First-principles data

Task: estimate the rVV10 result for the (100) face of Ag3PSe4 in Pmn2_1, no. 31 (thickness t = 15.7 Å).
Answer: calculated minimum direct band gap 0.870 eV

Q: What does HSEsol give for the (010) surface of PbHfO3 in P21/m (5.1 Å film)?
A: The calculated minimum direct band gap is 4.357 eV.
Experimentally, bulk PbHfO3 (perovskite, Pbam) has a band gap of 3.4 eV (optical measurement).

Task: estimate the PBEsol+D3 result for SrTe2 in I4/mcm, no. 140.
Answer: calculated minimum direct band gap 1.271 eV

Task: estimate the HSE06 hybrid DFT result for the (100) face of LiAgSO4 in I-4, no. 82 (thickness t = 10.1 Å).
Answer: calculated minimum direct band gap 4.712 eV

Q: What does DFT-LDA give for the (11-20) face of InGaPSb in P3m1, no. 156 (thickness t = 6.3 Å)?
A: The calculated minimum direct band gap is 0.605 eV.

Q: What does HSE06+D3(BJ) give for WMo2Se4Te2 in Cm, no. 8?
A: The calculated minimum direct band gap is 1.787 eV.

Q: What does TASK give for Mg2BN2Br in C2/c?
A: The calculated minimum direct band gap is 6.005 eV.

Task: estimate the HSE06+D3 result for a free-standing 2D crystal of SbSeCl in R-3m, no. 166 (1 ML).
Answer: calculated minimum direct band gap 2.331 eV and harmonic mean of the directional hole effective masses 0.899 mₑ